Calculations on CuPt-ordered GaP0.5As0.5 (R3m) (biaxially strained by +1% in the (0001) plane) with PBE0@PBE yield a computed band gap of 2.30 eV. When unstrained GaP0.5As0.5 (alloy, F-43m) is measured, the band gap is 2.0 eV (300 K).
Calculations on spinel CdY2Se4 with HSE06 yield a computed band gap of 1.52 eV.